1. ScTi<sub>3</sub>Ni<sub>3</sub>Pt<sub>9</sub> (space group No. 12): DFT (r2SCAN) formation energy -0.88 eV per atom
2. Sr<sub>2</sub>InAsO<sub>6</sub> (space group No. 14): DFT (r2SCAN) volume 12.3 Å³ per atom
3. alpha-silver aluminate: hybrid DFT (HSE06) theoretical least direct gap 4.14 eV, theoretical band gap with spin-orbit coupling 2.82 eV; vs observed: band gap 3.2 eV (3-layer polytype, powder, diffuse reflectance)
4. MgTi<sub>4</sub>C<sub>3</sub>N<sub>2</sub> (space group No. 166): DFT (r2SCAN) bulk modulus 242 GPa
5. SrPd<sub>2</sub>Sn (0001) surface (space group No. 194): DFT (r2SCAN) surface energy 0.87 J/m²
6. Fe<sub>3</sub>InTe<sub>3</sub> (space group No. 11): DFT (r2SCAN) (remark: the magnetic order is undecided) largest atomic moment 2.98 μB, magnetisation 0.65 T, size of the spin polarisation at Fermi level 6 %, lead of parallel spins over the best other order 1 meV per magnetic atom
7. Li<sub>12</sub>Al<sub>13</sub>O<sub>26</sub> (space group No. 2): DFT (r2SCAN) magnetic moment 0.00 μB per atom
8. Rh<sub>5</sub>Ge<sub>3</sub> (space group No. 55): DFT (r2SCAN) bulk modulus 183 GPa